Calculated properties

Within MACE-MPA-0 (machine-learned potential), sulvanite-type copper niobium sulfide (+1% uniaxial strain parallel to [001]) (remark: without LO-TO splitting) is found to have a highest optical phonon frequency at Γ of 408 cm⁻¹. In experiments on unstrained Cu3NbS4 (P-43m), the highest zone-centre phonon is 440 cm⁻¹ (infrared reflectivity). GeSi₅N₈ (R3̄m, #166) was studied in GGA-PBEsol (remark: without LO-TO splitting), where its highest optical phonon frequency at Γ equals 928 cm⁻¹. Within PET-MAD-S 1.6 (machine-learned potential), WC-type MoN (P-6m2) (remark: without LO-TO splitting) is found to have a highest optical phonon frequency at Γ of 390 cm⁻¹. TiSiC2 (P63mc) was studied in PET-OMat-S (machine-learned potential) (remark: without LO-TO splitting), where its highest optical phonon frequency at Γ equals 780 cm⁻¹. Within MACE-MPA-0 (machine-learned potential), Au2ZnSnTe4 (I-42m) (remark: without LO-TO splitting) is found to have a highest optical phonon frequency at Γ of 155 cm⁻¹. NiAg₃ (Cmmm, #65) was studied in EAM (force field) (remark: without LO-TO splitting), where its highest optical phonon frequency at Γ equals 208 cm⁻¹. GaAl₄P₅ (Imm2, #44) (under 0.5 GPa pressure) was studied in GGA-PBEsol (remark: without LO-TO splitting), where its highest optical phonon frequency at Γ equals 450 cm⁻¹. Within GGA-PBE, AlB2-type vanadium diboride (P6/mmm, #191) (-0.8% uniaxial strain parallel to [11̄00]) (remark: without LO-TO splitting) is found to have a highest optical phonon frequency at Γ of 942 cm⁻¹. phenacite-type trigermanium tetranitride ((0001)-plane biaxial strain: +3%, cell clamped out of plane) was studied in GGA-PBEsol (remark: without LO-TO splitting), where its highest optical phonon frequency at Γ equals 822 cm⁻¹. In experiments on unstrained Ge3N4 (Fd-3m), the highest zone-centre phonon is 854 cm⁻¹ (polycrystal, Raman). Within GGA-PBEsol, L12 TaIr3 (Pm-3m) (+0.75% biaxial strain in the (001) plane) (remark: without LO-TO splitting) is found to have a highest optical phonon frequency at Γ of 176 cm⁻¹. Within PET-OMat-S (machine-learned potential), In2NSe (R-3m) (remark: without LO-TO splitting) is found to have a highest optical phonon frequency at Γ of 195 cm⁻¹. VCo2Si6 (P-3m1) was studied in MACE-MPA-0 (machine-learned potential) (remark: without LO-TO splitting), where its highest optical phonon frequency at Γ equals 370 cm⁻¹. Within PBE+D3(BJ), HfF2I2 (Cmmm) (remark: without LO-TO splitting) is found to have a highest optical phonon frequency at Γ of 426 cm⁻¹. GeSi7 (Pm) (-1.2% uniaxial strain along [001]) was studied in r²SCAN (remark: without LO-TO splitting), where its highest optical phonon frequency at Γ equals 512 cm⁻¹. Within SevenNet-l3i5 (machine-learned potential), ScYTa2O8 (C2) (remark: without LO-TO splitting) is found to have a highest optical phonon frequency at Γ of 792 cm⁻¹. Within r²SCAN, cadmium(II) telluride ((111) plane strained biaxially by +3%) (remark: without LO-TO splitting) is found to have a highest optical phonon frequency at Γ of 132 cm⁻¹. Experiment gives unstrained CdTe (F-43m) a highest zone-centre phonon of 141 cm⁻¹ (Raman scattering).